GGA-PBEsol predicts that MoRu3 [P-6m2] has a resistivity from phonons at 300 K (in the basal plane) of 14.57 μΩ cm, a resistivity from phonons at 300 K (along c) of 19.45 μΩ cm, an electron-phonon coupling constant λ of 0.733 and an electrons' mean free path at 300 K of 4.405 nm.
GGA-PBEsol gives ordered In0.5Al0.5P [#115] an elastic Debye temperature of 374.3 K.
r²SCAN gives Nb3Rh [Pm-3n] a density of 9.291 g/cm³, a mean distance to the nearest neighbour of 2.650 Å, a lattice constant a of 5.148 Å and a mean distance from the Rh site to its 12 nearest neighbours of 2.878 Å. In the lab, it shows a = 5.132 Å.
HSE06@PBE predicts that RbBiS2 [R-3m] has a computed band gap of 2.04 eV. In the lab, it shows a band gap of 1.36 eV (300 K, thermal gap).
r²SCAN predicts that Ir2Sb [#225] has a lowest optical phonon at the zone centre (negative if imaginary) of 156.2 cm⁻¹, an electron-phonon coupling constant λ of 0.192 and an electrons' mean free path at 300 K of 24.10 nm.
GGA-PBEsol predicts that WTiC [I-4m2] (on the lattice of WMoC) has a phonon-limited resistivity at 300 K of 53.9 μΩ cm.
PET-OMAD-S (machine-learned potential) gives Ni3O2Pb2 [#166] a bulk modulus of 68 GPa.
GGA-PBEsol gives Nb a volume of 17.4 Å³ per atom. In the lab, it shows a volume of 17.98 Å³/atom (diffraction).
PET-MAD-S 1.6 (machine-learned potential) gives normal spinel In2MgS4 a mean lattice thermal conductivity at 300 K of 6.433 W/(m K) and a mean lattice thermal conductivity at 300 K with a single isotope of each element of 6.450 W/(m K).
LDA predicts that ordered MoGe0.5Si0.5 [#225] has a volume of 14.0 Å³ per atom.
rVV10 gives AgPd [#123] (on the lattice of PdZn) (remark: doubtful) a density of states within about 0.2 eV of the Fermi level of 0.535 states/eV per atom.
PET-MAD-S 1.6+D3(BJ) (machine-learned potential) gives Li2Zn2AsP [P-4m2] (2 + 2 superlattice) a volume of 15.9 Å³ per atom.
GGA-PBEsol predicts that In2Ni [#140] has a bulk modulus of 90 GPa.
PET-OMAD-S (machine-learned potential) predicts that Heusler Cu2InTi has a longitudinal speed of sound in a polycrystal of 4.721 km/s, a transverse speed of sound in a polycrystal of 2.305 km/s and an elastic Debye temperature of 315.2 K.
GGA-PBE gives ordered Ge0.25Si0.75 [#115] (+1.2% biaxial strain in the (110) plane) an energy relative to the unstrained cell of 2.878 meV/atom and a mean in-plane stress, positive in tension of 1.792 GPa.
PBE0 gives zinc-blende Si0.5Ge0.5 [#216] (-0.5% biaxial strain in the (001) plane) a computed band gap of 1.69 eV. Measurements on Si0.5Ge0.5 (alloy, amorphous) find an optical gap of 1.45 eV (film, hydrogenated a-Si,Ge:H, about 50 at.% Ge, glow discharge, Tauc plot).